First-principles data

| Compound | Symmetry | Case | experiment | Method | Remark | Result |
|---|---|---|---|---|---|---|
| rock-salt TiN | Fm-3m | +2.4% biaxial strain in the (111) plane, other dimensions held | - | PBEsol | - | DOS near EF (about ±0.2 eV) 0.434 states/eV per atom; average vF 6.861 10⁵ m/s; strain-induced change in total energy 22.09 meV/atom; mean biaxial stress (tension positive) 15.33 GPa |
| AsAuClTl | P3m1 | at a pressure of 4 GPa | - | r2SCAN | - | DOS near EF (about ±0.2 eV) 0.662 states/eV per atom |
| AgMgY | P-62m | - | - | r2SCAN | - | DOS near EF (about ±0.2 eV) 0.908 states/eV per atom; G_VRH 16.89 GPa; modulus of elasticity (Hill average) 45.82 GPa; C11 74.78 GPa; C12 47.87 GPa; C13 40.00 GPa |
| AgAl4Cu2Ni | Pmmm | under biaxial strain of +4.5% in the (001) plane, other dimensions fixed | - | PBE | - | DOS near EF (about ±0.2 eV) 0.264 states/eV per atom; strain-induced change in total energy 40.98 meV/atom; mean biaxial stress (tension positive) 9.467 GPa |
| LiNbSe3 | R-3c | at a pressure of 1 GPa | - | vdW-DF-cx | - | DOS near EF (about ±0.2 eV) 0.160 states/eV per atom |
| AlGaNP | Pmm2 | biaxial ε∥ = +1%, (001) plane | - | PBEsol | doubtful | DOS near EF (about ±0.2 eV) 0.029 states/eV per atom |
| Si4TaTi | F222 | biaxial ε∥ = -1%, (010) plane | - | r2SCAN | - | DOS near EF (about ±0.2 eV) 0.242 states/eV per atom; strain-induced change in total energy 4.793 meV/atom; mean biaxial stress (tension positive) -5.343 GPa |
| tungsten mononitride (WN) | P6_3/mmc | - | - | AM05 | - | DOS near EF (about ±0.2 eV) 0.306 states/eV per atom |
| NbTe4W | - | atomically thin sheet | - | r2SCAN | - | DOS near EF (about ±0.2 eV) 0.570 states/eV per atom |
| AgCu2Sn | Pm | +3.6% uniaxial strain along [001] | - | SCAN | - | DOS near EF (about ±0.2 eV) 0.224 states/eV per atom |
| Ag2CuSn | Pmn2_1 | biaxial ε∥ = -2.4%, (001) plane | - | PBE | - | DOS near EF (about ±0.2 eV) 0.269 states/eV per atom; strain-induced change in total energy 6.155 meV/atom; mean biaxial stress (tension positive) -1.896 GPa |
| TaSiCSn | Pmn21 | - | - | r2SCAN | - | DOS near EF (about ±0.2 eV) 0.422 states/eV per atom |
| Al6TiW | C2/m | +1.5% uniaxial strain parallel to [010] | - | r2SCAN | - | DOS near EF (about ±0.2 eV) 0.207 states/eV per atom; strain-induced change in total energy 2.066 meV/atom; stress along the uniaxial loading direction (positive for tension) 2.949 GPa |
| ordered PbMnP0.5As0.5 | P4mm | fixed Na2Mn2PAs cell | - | PBEsol | - | DOS near EF (about ±0.2 eV) 0.822 states/eV per atom; maximum local spin moment 2.096 Bohr magnetons |
| CLa3Sc | Pm-3m | - | - | LAK | - | DOS near EF (about ±0.2 eV) 1.315 states/eV per atom |
| ruthenium aluminide (RuAl) | P2_13 | - | RuAl (Pm-3m): shear modulus = 106 GPa (polycrystal, experimental column of Table 8), Young's modulus = 267 GPa | LDA | - | DOS near EF (about ±0.2 eV) 0.739 states/eV per atom; G_VRH 87.51 GPa; modulus of elasticity (Hill average) 231.2 GPa; C11 310.7 GPa; C12 167.2 GPa; C44 99.96 GPa |
| nickel monosilicide (NiSi) | Pmmn | - | - | BLYP | - | DOS near EF (about ±0.2 eV) 0.273 states/eV per atom; average vF 6.013 10⁵ m/s |
| beta-MoB | Cmcm | - | - | LDA | - | DOS near EF (about ±0.2 eV) 0.440 states/eV per atom; average vF 5.862 10⁵ m/s |
| Cu3Ag3Sn2 | Pmm2 | - | - | PBEsol | - | DOS near EF (about ±0.2 eV) 0.268 states/eV per atom |
| C2NbV | R-3m | - | - | RPBE | - | DOS near EF (about ±0.2 eV) 0.451 states/eV per atom; average vF 4.689 10⁵ m/s |
| WPt | P4/mmm | - | - | PBEsol | - | DOS near EF (about ±0.2 eV) 0.718 states/eV per atom; average vF 4.752 10⁵ m/s |
| Ta3MoO6 | R3 | - | - | r2SCAN+rVV10 | - | DOS near EF (about ±0.2 eV) 0.516 states/eV per atom |
| Co2Ge4NiPd | Pm | fixed Pt2PdNiGe4 cell | - | PBEsol | - | DOS near EF (about ±0.2 eV) 0.471 states/eV per atom |
| InO6Ti3 | R3 | - | - | WC | - | DOS near EF (about ±0.2 eV) 0.555 states/eV per atom; spin polarization ratio near the Fermi energy 40.97 %; maximum local spin moment 0.698 Bohr magnetons |
| IrPdSi4Ti2 | Pm | - | - | LAK | - | DOS near EF (about ±0.2 eV) 0.466 states/eV per atom |
| ordered HfS0.5SeTe0.5 | P3m1 | - | - | r2SCAN+D3(BJ) | doubtful | DOS near EF (about ±0.2 eV) 0.118 states/eV per atom |
| MoN2Zr | R-3m | biaxial ε∥ = +1.5%, (10-10) plane | - | r2SCAN | - | DOS near EF (about ±0.2 eV) 0.523 states/eV per atom; average vF 4.776 10⁵ m/s |
| B3N4Sb | P-6m2 | - | - | LDA | - | DOS near EF (about ±0.2 eV) 0.267 states/eV per atom |
| Ti2ZrN3 | I4/mmm | - | - | PBE | - | DOS near EF (about ±0.2 eV) 0.374 states/eV per atom |
| AlH6NbZr2 | Amm2 | at a pressure of 1.5 GPa | - | LAK | - | DOS near EF (about ±0.2 eV) 0.257 states/eV per atom |
| B2 cobalt aluminide | - | fixed CoFe cell | - | PBEsol | - | DOS near EF (about ±0.2 eV) 0.388 states/eV per atom; maximum local spin moment 0.000 Bohr magnetons |
| CdPtAgGa | F-43m | - | - | optB88-vdW | - | DOS near EF (about ±0.2 eV) 0.337 states/eV per atom; average vF 9.899 10⁵ m/s |